DFT results

crystal	space group	case	theory	volume [Å³ per atom]	measured
Ag<sub>3</sub>SbO<sub>3</sub>	R3c, No. 161	-	PBE+D3	15	-
Sc<sub>6</sub>Al<sub>2</sub>CN	Fm-3m, No. 225	-	DFT-PBE	18	-
BaSrO2	P4/mmm	at 6 GPa	rigid-ion Morse (force field)	18	-
V<sub>2</sub>CO	R-3m, No. 166	(0001)-plane biaxial strain: +1%	MACE-MPA-0 (machine-learned potential)	11	-
SnSi2CGe2	Imm2	+1.2% biaxial strain in the (100) plane	DFT-PBE	20	-
Zr<sub>2</sub>GeSiO<sub>8</sub>	I-4, No. 82	-	PW91	10	-
galena (PbS)	Fm-3m, No. 225	-	DFT-PBE	27	volume 25.98 Å³/atom (200 K, diffraction)
Y<sub>3</sub>ScCu<sub>4</sub>	Im-3m, No. 229	(111)-plane biaxial strain: +1%	SevenNet-0 (machine-learned potential)	20	-